DFT results

Calculations on Si3Sb4 (P63/m) with RPBE (remark: doubtful: it includes the strain energy of another functional's geometry) yield a formation energy of 0.38 eV per atom.
Calculations on Cs3LuCl3Br3 (R3m) with PET-OMAD-S (machine-learned potential) yield a formation energy of -1.92 eV per atom.
Calculations on Cs2AuSbBr6 (P4/mmm) with r²SCAN yield a formation energy of -1.21 eV per atom.
With GGA-PBE, we obtain for hexagonal ordered Hf$_{0.5}$Zr$_{0.5}$WSi (No. 189) a formation energy of -0.53 eV per atom.
Calculations on trigonal B$_{4}$N$_{3}$Sb (No. 156) with DFT-LDA (remark: doubtful: it includes the strain energy of another functional's geometry) yield a formation energy of -0.45 eV per atom.
With GGA-PBE, we obtain for tetragonal Ho$_{2}$Co$_{6}$As$_{5}$ (No. 139) a formation energy of -0.55 eV per atom.
With PBE+U, we obtain for tetragonal Ba$_{2}$MnGe$_{2}$O$_{8}$ (No. 100) a formation energy of -2.45 eV per atom.
Calculations on Sn2Se3Te (P3m1) with r²SCAN (remark: doubtful: it includes the strain energy of another functional's geometry) yield a formation energy of -0.10 eV per atom.
Calculations on hexagonal CaGa$_{2}$ (No. 194) with GGA-PBE yield a formation energy of -0.52 eV per atom. Measurements on CaGa2 (P63/mmc) find a formation enthalpy of -116 kJ/mol (give or take 0.05, at 298 K, by liquid-gallium solution calorimetry).
With PET-MAD-S 1.6 (machine-learned potential), we obtain for ScZn3B (Pm-3m) a formation energy of 0.14 eV per atom.
With GGA-PBE, we obtain for tetragonal RuNiZnSn (No. 99) a formation energy of -0.06 eV per atom.
With optB86b-vdW, we obtain for trigonal NbSiCSn (No. 156) (remark: doubtful: it includes the strain energy of another functional's geometry) a formation energy of 0.44 eV per atom.
Calculations on SnSi7C8 (R3m) with SevenNet-0 (machine-learned potential) yield a formation energy of -0.07 eV per atom.
With GGA-PBEsol, we obtain for trigonal Ta$_{4}$CN (No. 157) a formation energy of -0.86 eV per atom.
Calculations on tetragonal AlCo (No. 129) with GGA-PBEsol yield a formation energy of -0.24 eV per atom. In the lab, AlCo (Pm-3m) shows a formation enthalpy of -26 kcal/mol (298 K).
With MACE-MPA-0 (machine-learned potential), we obtain for rhombohedral NiTi (No. 166) a formation energy of -0.13 eV per atom. As measured, NiTi (phase not stated) has a formation enthalpy of -15.9 kcal/mol (298 K).